First-principles data

Pd5Se2 (No. 15) | r²SCAN (remark: −4.11 eV on another face) | r2SCAN adsorption energy of H relative to that of OOH: -4.63 eV
Ho2CuSb4 (No. 115) | r²SCAN+rVV10 | ρ: 8.52 g cm⁻³ | energy above the lowest-energy combination of other phases: 5 meV/atom | DOS at the Fermi level: 0.31 per eV per atom
Li6AuSn (R-3m) | r²SCAN+rVV10 | modulus of elasticity in shear: 19 GPa | elastic modulus: 48 GPa
SrAu2Ge2 (No. 139) | r²SCAN | volume: 21.4 Å^3/atom; vs observed: volume = 21.05 Å³/atom (diffraction)
BaS (Pm-3m), (211) surface | r²SCAN+rVV10 | γ_surf: 0.62 J m-2
Mg2ZnS3 (Cc) | r²SCAN+rVV10 | electron effective mass for density of states calculations: 0.26 mₑ | hole density-of-states effective mass: 3.23 mₑ | minimum energy separation to the next conduction band for states near the CBM: 1.06 eV | m*_e along the lightest axis: 0.26 mₑ | maximum directional electron effective mass: 0.27 mₑ | energy separation between the CBM and the opposite-spin conduction band edge: 0.00 eV
YTh2 (No. 187) | r²SCAN | volume: 32.3 Å^3/atom
Zr7O11N2 (No. 1) | r²SCAN | volume: 11.8 Å^3/atom
Ba3SrRu2O9 (No. 15) | HSE06 | computed electronic band gap: 2.79 eV
K2Sr(CO3)2 (R-3m) | r²SCAN+rVV10 | modulus of elasticity in shear: 21 GPa | elastic modulus: 55 GPa
CoGeTe (No. 61) | r²SCAN | ρ: 8.08 g cm⁻³ | energy above the lowest-energy combination of other phases: 18 meV/atom | E_coh per atom: 3.75 eV per atom
Sc2MgO (No. 194) | r²SCAN+rVV10 | modulus of elasticity in shear: 45 GPa | elastic modulus: 115 GPa
Ba5MgIr4O18 (No. 1) | r²SCAN | bulk elastic modulus: 35 GPa
mercuric tellurite (No. 2) | r²SCANh | volume: 15.8 Å^3/atom
In8As7N (No. 216) | r²SCAN | formation energy from the elements: -0.27 eV per atom
SrIr4B4 (P42/n), (100) surface | RPBE (remark: on (100), nearest to Ir) | E_a(H2(g) dissociative adsorption, RPBE): 0.27 eV | RPBE transition-state energy for H2 dissociation: 0.27 eV